DFT results

## Sn₃Pd₂Sr₃ (C2/m, No. 12)
r²SCAN results
mean atomic volume: 28.3 A^3/atom

## InAl3P4 (Cm)
HSE results
mean atomic volume: 21.7 A^3/atom

## CsKLaBiSe4 (P2/m)
GGA-PBEsol results
mean atomic volume: 32.8 A^3/atom

## Mg2Cd3SSe4 (Cm)
GGA-PBEsol results
mean atomic volume: 26.6 A^3/atom

## PtNi₂CuTi₈ (I4/mmm, No. 139)
AM05 results
mean atomic volume: 14.7 A^3/atom

## Zr₆ON (P312, No. 149)
vdW-DF3-opt1 results
mean atomic volume: 17.7 A^3/atom

## Bi₄Hf₄Cd₃Mg (Amm2, No. 38)
r²SCAN results
mean atomic volume: 24.6 A^3/atom

## tin selenide (I4/mmm, No. 139)
PET-OMat-S (machine-learned potential) results
mean atomic volume: 29.7 A^3/atom
experimental value: SnSe (Fm-3m): volume = 27.27 Å³/atom (diffraction)

## strontium peroxide (Immm, No. 71)
r²SCAN+rVV10 results
mean atomic volume: 15.0 A^3/atom
experimental value: SrO2 (I4/mmm): volume = 13.76 Å³/atom (diffraction)

## ZnLiNaSe₂ (C2/m, No. 12)
HSE results
mean atomic volume: 22.5 A^3/atom

## BaYTeSeH (Pmmm)
HSE results
mean atomic volume: 28.9 A^3/atom

## CdZnRh₄Sc₂ (P4/mmm, No. 123)
BEEF-vdW results
mean atomic volume: 16.2 A^3/atom

## PdZrAs2 (P4/nmm)
PET-OMAD-S (machine-learned potential) results
mean atomic volume: 17.2 A^3/atom

## Si₄C₃Sn (Cm, No. 8)
r²SCAN results
mean atomic volume: 13.8 A^3/atom

## Al₃BNP₃ (P1, No. 1)
GGA-PBEsol results
remark: doubtful: it relaxed to a cell whose proportions differ from the given one's by over 8%
mean atomic volume: 15.5 A^3/atom

## Pt₂TiZrSi₂ (R3m, No. 160)
GGA-PBEsol results
mean atomic volume: 17.6 A^3/atom

## Ag₄K₄Rb₄As₃P (Cm, No. 8)
GGA-PBEsol results
mean atomic volume: 30.1 A^3/atom

## LuRbFr₂F₆ (Fm-3m, No. 225)
HSE results
mean atomic volume: 23.0 A^3/atom

## Zn₆Te₅S (P31m, No. 157)
HSE results
mean atomic volume: 27.3 A^3/atom

## C40 NbSi2 (P6222)
GGA-PBEsol results
mean atomic volume: 14.4 A^3/atom
experimental value: volume = 14.60 Å³/atom (diffraction)

## WTa₃ (R-3m, No. 166)
EAM (force field) results
mean atomic volume: 17.3 A^3/atom

## Ni₂CoW (I4/mmm, No. 139)
GGA-PBEsol results
mean atomic volume: 11.4 A^3/atom

## Cu₈Ge (I4/mmm, No. 139)
r²SCAN results
mean atomic volume: 11.8 A^3/atom

## Co₂NbTaP₂ (Pmn2₁, No. 31)
SOGGA11 results
mean atomic volume: 13.2 A^3/atom